Simulation summary

- Au₅In₃O₄ in C2/m, monoclinic: PBEsol volume 19.0 Å³/atom
- SnSiO4 in C2221, +2% biaxial strain in the (001) plane, other dimensions held: HSE06@PBE calculated smallest direct gap 4.884 eV
- Cu₃CdO₄ in Pm, monoclinic, at 15 GPa: PBEsol density of states at the Fermi level 0.836 states/eV per atom
- Co₂RuTa in P4/mmm, tetragonal: PBEsol density of states within about 0.2 eV of the Fermi level 1.028 states/eV per atom, mean Fermi velocity 3.263 10⁵ m/s, shear modulus (Hill average) 140.4 GPa, Young's modulus (Hill average) 361.5 GPa, elastic constant C11 403.9 GPa, elastic constant C12 257.2 GPa
- cobalt(II) oxide (CoO) in P4₂/mmc, tetragonal: SevenNet-0 (machine-learned potential) volume 11.9 Å³/atom [expt.: CoO (Fm-3m): volume 9.68 Å³/atom (diffraction)]
- B3 aluminum antimonide: r2SCAN+D3(BJ) volume 29.1 Å³/atom [expt.: volume 28.86 Å³/atom (diffraction)]
- gallium phosphide (GaP) in R-3m, rhombohedral: GW (G0W0@PBEsol) calculated band gap 1.28 eV [expt.: GaP (phase not stated): band gap 2.26 eV (near room temperature)]
- SbGaSe₂Te, 2D form, +0.5% biaxial strain in its plane: PBEsol (remark: doubtful) electron affinity 4.38 eV
- Nb₂TaN₃ in P-6m2, hexagonal, +3% biaxial strain in the (0001) plane: r2SCAN volume 11.4 Å³/atom
- tin antimonide (SnSb) in Fm-3m, cubic, on the lattice of SnAs: PBE mean distance to the nearest neighbour 2.903 Å, mean distance from the Sb site to its 6 nearest neighbours 2.903 Å
- TaGe in Cmmm: r2SCAN density of states within about 0.4 eV of the Fermi level 0.776 states/eV per atom
- ordered Ge₀.₅Si₀.₅O₂ in Cmmm, orthorhombic: PBEsol calculated smallest direct gap 3.040 eV
- MgTm in Pm-3m, cubic: r2SCAN magnetic moment 0.75 μB/atom
- La₄P₂S₃ in P-6m2, hexagonal: MACE-MPA-0 (machine-learned potential) bulk modulus 54 GPa
- VTaO₅ in Pmn2₁, orthorhombic, -3% biaxial strain in the (100) plane: AM05 calculated band gap 1.60 eV
- InSc₅N₆ in P2/m, monoclinic, +0.8% biaxial strain in the (001) plane: PBEsol longest distance from N to its first shell of neighbours 2.331 Å, strain normal to the (001) plane -0.383 %
- rhombohedral bismuth ferrite, at 3 GPa: PBE change in volume -2.890 %
- Sn₂InPd in P-3m1, trigonal, -2.4% biaxial strain in the (10-10) plane: PBEsol lattice constant c 5.292 Å, density 8.245 g/cm³, mean distance to the nearest neighbour 2.710 Å, shortest distance from Pd to its first shell of neighbours 2.646 Å, longest distance from Pd to its first shell of neighbours 2.805 Å, strain normal to the (10-10) plane 3.140 %
- rock-salt CaS in Fm-3m, -1.2% biaxial strain in the (111) plane: PBE lattice constant a 5.680 Å, density 2.615 g/cm³, mean distance to the nearest neighbour 2.840 Å, shortest distance from S to its first shell of neighbours 2.840 Å, longest distance from S to its first shell of neighbours 2.840 Å, strain normal to the (111) plane 0.814 % [expt.: unstrained CaS (cubic, Fm-3m): a = 5.69 Å, density 2.59 g/cm³ (298 K)]
- Ta3SnSe6 in P63/mcm, on the lattice of Ta3SnS6: PBE (remark: doubtful) density of states within about 0.4 eV of the Fermi level 0.310 states/eV per atom
- FeMgO₂ in R-3m, rhombohedral, +1.6% biaxial strain in the (0001) plane: PBEsol strain normal to the (0001) plane -1.268 %
- EuGa2Se4 in Cccm: PBE+U formation energy -1.31 eV/atom
- Ti₂PbCaO₆ in Pmm2, orthorhombic, on the lattice of SrPbTi2O6: PBE0 calculated smallest direct gap 5.051 eV
- Zr₂PbBaO₆ in P4/mmm, tetragonal: MACE-MPA-0 (machine-learned potential) volume 15.2 Å³/atom